First-principles data

C16H24B2P2 in P-1 (at 1 GPa) was studied in r2SCAN+D3(BJ), where its a equals 6.528 Å, its b-axis lattice constant equals 7.410 Å, its unit cell dimension c equals 8.675 Å, its mass per unit volume equals 1.308 g/cm³, its average nearest-neighbor distance equals 1.154 Å and its shortest P–neighbor distance in the first coordination shell equals 1.798 Å. Experiment gives C16H24B2P2 (P-1) a = 6.761, b = 7.616, c = 9.075 Å (single crystal, 99 K, single-crystal X-ray diffraction, on the paper's own axes).
PdO2F5 in P1 was studied in r2SCAN+D3(BJ), where its a equals 3.977 Å, its unit cell dimension c equals 6.180 Å, its mass per unit volume equals 3.959 g/cm³ and its average nearest-neighbor distance equals 1.730 Å.
rhombohedral HfTi₂Cr₂N₅ in R3m, No. 160 (biaxially strained by -1.2% in the (101̄0) plane) was studied in r²SCAN, where its a equals 3.049 Å, its unit cell dimension c equals 35.85 Å, its mass per unit volume equals 7.812 g/cm³, its average nearest-neighbor distance equals 2.095 Å, its shortest Cr–neighbor distance in the first coordination shell equals 2.051 Å and its maximum first-shell bond length around chromium equals 2.126 Å.
rhombohedral HgMgSeTe in R3m, No. 160 was studied in r²SCAN, where its a equals 4.481 Å, its unit cell dimension c equals 21.64 Å, its mass per unit volume equals 5.711 g/cm³ and its average nearest-neighbor distance equals 2.653 Å.